Formula & Symmetry & System & Functional & Remark & Result & experiment \\
\hline
YSi2 & P6/mmm & - & LAK & - & energy of formation -0.42 eV per atom & - \\
A15 Ti₃Ir & - & - & revPBE+D3 & - & longitudinal speed of sound 4.88 km/s; transverse speed of sound 1.67 km/s; Debye temperature 230 K & Debye temperature = 238 K (calorimetric, specific heat) \\
chalcopyrite CuAlS2 & I-42d & - & rev-vdW-DF2 & - & energy of formation -0.89 eV per atom & - \\
permingeatite (Cu₃SbSe₄) & - & - & BEEF-vdW & - & elastic constant C33 68.1 GPa; elastic constant C44 26.1 GPa; elastic constant C66 25.0 GPa & - \\
orthorhombic InI & Cmcm, #63 & - & rev-vdW-DF2 & - & lattice constant a 4.790 Å; lattice constant b 12.781 Å; lattice constant c 4.833 Å & a = 4.763, b = 12.781, c = 4.909 Å (diffraction, on the paper's own axes) \\
perovskite HoCoO₃ & - & - & rVV10 & 4f levels left out & calculated band gap 0.44 eV & - \\
C11b WSi₂ & - & - & SCAN & - & lattice constant a 3.198 Å; lattice constant c 7.804 Å & a = 3.211, c = 7.868 Å (C11) \\
Ruddlesden–Popper Sr₃Ti₂O₇ & I4/mmm, #139 & - & HSE06+D3 & - & energy of formation -3.34 eV per atom & - \\
bixbyite-type Tm₂S₃ & - & - & optB86b-vdW & 4f levels left out & calculated least direct gap 2.19 eV & - \\
orthorhombic TlPbI₃ & Cmcm, #63 & - & LAK & - & calculated band gap 2.63 eV & band gap = 2.3 eV (indirect) \\
beta-KBiSe₂ & - & geometry from r2SCAN plus rVV10 nonlocal correlation & r2SCAN0 & - & calculated band gap 2.57 eV & band gap = 1.09 eV (powder, diffuse reflectance) \\
L21 Ru₂TiSn & - & - & r2SCANh & - & calculated band gap 0.63 eV & - \\
L12 CrPt3 & Pm-3m & - & revPBE+D3 & - & lattice constant a 3.853 Å & a = 3.874 Å (quoted Cr-Cr distance along the cube edge) \\
orthorhombic Th₂S₃ & Pnma, #62 & - & DFT-HSE06 & - & volume 23.1 Å³ per atom & volume = 23.61 Å³/atom (diffraction) \\
D019 YAl3 & P63/mmc & - & DFT-r2SCAN & - & volume 19.6 Å³ per atom & - \\
tetragonal EuVO₄ & I4₁/amd, #141 & - & DFT-r2SCAN & - & spin moment of Eu 5.93 μB & - \\
orthorhombic CsCdAuS₂ & Cmme, #67 & - & r2SCAN-L & - & energy of formation -0.87 eV per atom & - \\
tetragonal Mn₇SiO₁₂ & I4₁/acd, #142 & - & DFT-PBE & - & bulk modulus 165 GPa & - \\
brannerite-type MgV₂O₆ & C2/m, #12 & - & optB88-vdW & - & lattice constant a 9.391 Å; lattice constant b 3.456 Å; lattice constant c 6.796 Å; cell angle β 112.35 degrees & a = 9.296, b = 3.5, c = 6.741 Å (monoclinic brannerite-type, powder XRD, on the paper's own axes) \\
D022 VPt3 & I4/mmm & - & RPBE & - & lattice constant a 3.912 Å; lattice constant c 7.980 Å & a = 3.846, c = 7.796 Å \\
cubic CoSb₃ & Im-3, #204 & using the r²SCAN-relaxed structure & HISS & - & calculated least direct gap 1.05 eV & band gap = 0.04 eV (skutterudite, p-type, low-temperature quantum oscillations, Shubnikov-de Haas) \\
ScF3 & Pm-3m & - & optB86b-vdW & - & volume 16.5 Å³ per atom & volume = 16.15 Å³/atom (300 K, diffraction) \\
Ti₂SnC MAX phase & - & - & revPBE & - & elastic constant C33 245 GPa; elastic constant C44 88.7 GPa; elastic constant C66 86.3 GPa & - \\
trippkeite (CuAs₂O₄) & - & - & BLYP & it relaxed far from the starting structure & volume 20.2 Å³ per atom & volume = 14.65 Å³/atom (diffraction) \\